Computed values

| formula | space group | method | result | expt. |
|---|---|---|---|---|
| LaMg3Rh | P21/m | DFT-r2SCAN | second-order elastic constant C11 101 GPa; second-order elastic constant C12 27.2 GPa; second-order elastic constant C13 33.1 GPa; second-order elastic constant C22 73.1 GPa; second-order elastic constant C23 30.2 GPa; second-order elastic constant C33 87.3 GPa | - |
| monoclinic SrIn₂USe₄ | P2/m, No. 10 | DFT-HSE06 | computed minimum direct band gap 1.40 eV | - |
| monoclinic Co₂ZnB | C2/m, No. 12 | DFT-r2SCAN | second-order elastic constant C11 348 GPa; second-order elastic constant C12 137 GPa; second-order elastic constant C13 130 GPa; second-order elastic constant C22 293 GPa; second-order elastic constant C23 129 GPa; second-order elastic constant C33 290 GPa | - |
| monoclinic Tl₃YNp₂Se₆ | C2/m, No. 12 | r2SCAN+rVV10 | spin splitting between the valence band edges 0.68 eV; spin splitting between the conduction band edges 0.30 eV | - |
| cubic HfNb₂ | Fd3̄m, No. 227 | DFT-r2SCAN | cell volume per atom 19.8 Å³/atom | - |
| hexagonal TmPtSn | P6̄2m, No. 189 | DFT-r2SCAN | unscreened intraband plasma energy 3.12 eV; minimum unscreened plasma energy over polarizations 2.40 eV; first (lowest) plasmon energy 14.88 eV; fraction of incident sunlight absorbed by an opaque specimen 49 %; T_vis of a 10 nm film 24 %; width of the hyperbolic frequency range 0.01 eV | - |
| Pt2Si | I4/mmm | DFT-r2SCAN | second-order elastic constant C11 324 GPa; second-order elastic constant C12 225 GPa; second-order elastic constant C13 174 GPa; second-order elastic constant C33 279 GPa; second-order elastic constant C44 61.6 GPa; second-order elastic constant C66 171 GPa | - |
| C12H6CdF2N2O4 | C2/c | DFT-HSE06 | computed band gap 4.65 eV | - |
| tetragonal BaZn₂Sn₂ | I4/mmm, No. 139 | DFT-r2SCAN | second-order elastic constant C11 71.1 GPa; second-order elastic constant C12 37.6 GPa; second-order elastic constant C13 37.4 GPa; second-order elastic constant C33 86.5 GPa; second-order elastic constant C44 32.4 GPa; second-order elastic constant C66 34.9 GPa | - |
| tetragonal Y₂NiRh₃Ge₄ | P4̄m2, No. 115 | DFT-r2SCAN | nearest-neighbour bond length d(Ni–Ge) 2.41 Å; nearest-neighbour bond length d(Rh–Ge) 2.41 Å; nearest-neighbour bond length d(Y–Ge) 3.15 Å | - |
| TiVGe | I4/mmm | DFT-r2SCAN | interband ε2 at 3 eV 14; interband ε2 at 5 eV 10 | - |
| rhombohedral YHfAs₂ | R3̄m, No. 166 | DFT-r2SCAN | nearest-neighbour bond length d(Hf–As) 2.73 Å; nearest-neighbour bond length d(Y–As) 2.86 Å | - |
| rhombohedral AcPa₃O₈ | R3̄m, No. 166 | DFT-r2SCAN | net magnetization 0.17 μ_B/atom | - |
| tetragonal CaCuZnGa₂ | I4̄m2, No. 119 | DFT-r2SCAN | interband ε2 at 0.5 eV 41; interband ε2 at 0.75 eV 25; interband ε2 at 1 eV 17; interband ε2 at 1.25 eV 12; interband ε2 at 1.5 eV 10; interband ε2 at 2 eV 12 | - |
| monoclinic Cs₂NpO₂Br₄ | C2/m, No. 12 | r2SCAN+rVV10 shifted to the HSE06 gap | zero-frequency electronic refractive index 1.83; high-frequency relative permittivity 3.33; index of refraction at 589 nm 1.89; zero-frequency electronic birefringence Δn(0) 0.105; Δn at 589 nm 0.169; threshold energy for direct absorption of 1 per micrometer 3.08 eV | - |
| Cs3BiCl6 | C2/c | r2SCAN+rVV10 shifted to the HSE06 gap | zero-frequency electronic refractive index 1.79; high-frequency relative permittivity 3.20; index of refraction at 589 nm 1.83; zero-frequency electronic birefringence Δn(0) 0.014; Δn at 589 nm 0.015; Abbe number 26 | refractive index = 1.734 (at 589 nm, least principal value) |
| Rb2KWCl8 | P-1 | r2SCAN+U+rVV10 | enthalpy of formation -1.57 eV/atom | - |
| orthorhombic YBCO6.5 (Ba₄Y₂Cu₆O₁₃) | Fmmm, No. 69 | r2SCAN+U | O 2p PDOS per atom integrated over occupied states 5.2; occupied O 2p band center relative to the valence band maximum -2.40 eV | - |
| Cs2LaLuS4 | P-3m1 | r2SCAN + spin-orbit coupling | valence-band spin splitting Δv 0.00 meV; valence-band spin-splitting constant 0.00 eV Å; spin splitting of the conduction band 0.00 meV; SOC-induced spin-splitting parameter α (conduction band) 0.00 eV Å | - |
| CuInSe2 | I-42m | r2SCAN+rVV10 | shear elastic modulus 11.2 GPa; Young's modulus 29.5 GPa; Poisson's ratio 0.32; D_calc 5.45 g/cc; bulk modulus 26.6 GPa; universal anisotropic index 3.5 | CuInSe2 (I-42d): shear modulus = 21.81 GPa (polycrystal, 295 K, from pulse-echo speeds of sound), Poisson's ratio = 0.35 (polycrystal, 295 K, from pulse-echo speeds of sound); CuInSe2 (chalcopyrite, I-42d): Young's modulus = 68.8 GPa (ultrasound), density = 5.74 g/cm³, bulk modulus = 62 GPa |
| orthorhombic Mg₅Ir₃ | Cmmm, No. 65 | DFT-r2SCAN | nearest-neighbour bond length d(Mg–Ir) 2.65 Å; Mg–Mg nearest-neighbor distance 2.72 Å | - |
| monoclinic La₃Au₄Zn₂ | C2/m, No. 12 | DFT-r2SCAN | interband ε2 at 3 eV 6.3; interband ε2 at 5 eV 7.0 | - |
| Ba4SrSn5O15 | R-3m | r2SCAN shifted to the HSE06 gap | zero-frequency electronic refractive index 1.98; high-frequency relative permittivity 3.91; index of refraction at 589 nm 2.03; zero-frequency electronic birefringence Δn(0) 0.000; Δn at 589 nm 0.000; threshold energy for direct absorption of 1 per micrometer 3.18 eV | - |
| orthorhombic Hf₂MoB₂ | Immm, No. 71 | DFT-r2SCAN | B–B nearest-neighbor distance 1.82 Å; nearest-neighbour bond length d(Mo–B) 2.37 Å; nearest-neighbour bond length d(Hf–B) 2.53 Å | - |
| tetragonal europium fluorochloride (EuClF) | P4/nmm, No. 129 | r2SCAN shifted to the HSE06 gap | threshold energy for direct absorption of 1 per micrometer 3.25 eV; computed absorption edge offset above Eg 0.13 eV; threshold energy for direct absorption of 10 per micrometer 4.47 eV; 589 nm absorption coefficient due to k-conserving transitions 0.00 per μm; ideal solar cell efficiency for a 0.5 μm thick absorber with direct absorption only 2.4 % | - |
| hexagonal CrMnAs | P6̄2m, No. 189 | DFT-r2SCAN | nearest-neighbour bond length d(Mn–As) 2.47 Å; nearest-neighbour bond length d(Cr–As) 2.59 Å | - |
| hexagonal K₃Mo₂O₇Br | P6₃/mmc, No. 194 | DFT-r2SCAN | enthalpy of formation -2.20 eV/atom | - |
| orthorhombic ZrIrIn | Pnma, No. 62 | DFT-r2SCAN | EFG tensor eigenvalue Vzz for Zr 4.67 ×10²¹ V/m²; EFG asymmetry parameter η at the Zr site 0.42; size of the Zr NMR quadrupolar coupling CQ 19.9 MHz; highest Zr NQR frequency 5.78 MHz; EFG tensor eigenvalue Vzz for In -9.06 ×10²¹ V/m²; EFG asymmetry parameter η at the In site 0.96 | - |
| monoclinic Cu₄Zn₅Ga | C2/m, No. 12 | DFT-r2SCAN | Ga 4p PDOS per atom integrated over occupied states 3.1; Ga 4p-band center vs. EF (occupied states) -3.93 eV | - |
| tetragonal CoPdAs | P4/nmm, No. 129 | DFT-r2SCAN | Co 3d PDOS per atom integrated over occupied states 8.0; Co 3d-band center vs. EF (occupied states) -1.99 eV; Pd 4d PDOS per atom integrated over occupied states 9.2; Pd 4d-band center vs. EF (occupied states) -3.32 eV; As 4s PDOS per atom integrated over occupied states 1.6; As 4s-band center vs. EF (occupied states) -12.65 eV | - |
| monoclinic Na₂LiRuF₆ | P2₁/c, No. 14 | DFT-HSE06 | largest absolute integrated magnetization in any Ru atomic sphere 0.65 Bohr magnetons | - |
| HfCuBi | I4/mmm | r2SCAN+rVV10 | unscreened intraband plasma energy 3.55 eV; minimum unscreened plasma energy over polarizations 1.16 eV; first (lowest) plasmon energy 14.08 eV; LSPR quality factor −ε′/ε″ (λ = 633 nm) 0.22; fraction of incident sunlight absorbed by an opaque specimen 42 %; T_vis of a 10 nm film 22 % | - |